Simulation summary

Compound & Symmetry & System & Functional & Volume [A^3/atom] & experiment \\
\hline
CsKMg2As2 & P4mm & - & vdW-DF2 & 31.6 & - \\
dimolybdenum carbide (Mo2C) & P-31m & - & LAK & 12.8 & - \\
Sr2Mg2Au2SiGe3 & C2 & - & HSE12+SOC & 21.3 & - \\
Cd3S2Se & C2/c & - & r2SCAN+rVV10 & 20.9 & - \\
Mg2CdSnTe4 & P2/m & - & DFT-r2SCAN & 28.4 & - \\
Na3YO3 & Pm-3m & - & OFR2 & 14.2 & - \\
Cs2PdPt2Se4 & Fmmm & - & DFT-r2SCAN & 29.8 & - \\
SnGe2Si5 & R3m & - & DFT-PBEsol & 22.3 & - \\
CaMgVI6 & P312 & - & rev-vdW-DF2 & 35.3 & - \\
bismuth disulfide (BiS2) & C2/m & - & DFT (LDA) & 22.9 & - \\
SrLa2S2F4 & I4/mmm & ε_biax = -0.5% in the (001) plane & AM05 & 17.6 & - \\
SrLuCuS3 & Cmcm & - & DFT (LDA) & 19.6 & volume = 21.15 Å³/atom (298 K, diffraction) \\